First-principles data

Formula & Symmetry & Method & Result & expt. \\
\hline
chalcopyrite CdGeP$_2$ & #122 & r2SCAN+rVV10 & lattice contribution to the thermal conductivity along a at room temperature (Boltzmann transport, r2SCAN functional) 14.24 W/(m·K); b-axis κ$_l$ at room temperature obtained by solving the BTE with the r²SCAN functional 14.24 W/(m·K); c-axis κ$_{lat}$ at room temperature from first-principles Boltzmann transport (r²SCAN) 13.61 W/(m·K); κ-weighted median phonon MFP (r2SCAN, BTE, 300 K) 324.5 nm; κ$_L$ (avg., isotopically pure, 300 K, r2SCAN-BTE) 14.55 W/(m·K); r2SCAN BTE 4ph share of heat-carrying phonon scattering at room temperature 12.4 % & thermal conductivity = 11 W/(m K) (chalcopyrite, 300 K), thermal conductivity = 11 W/(m K) (300 K) \\
spinel Sc$_2$ZnSe$_4$ & - & strained cells' stresses (r2SCAN+rVV10) & P-wave modulus (AMSET input) 110 GPa & - \\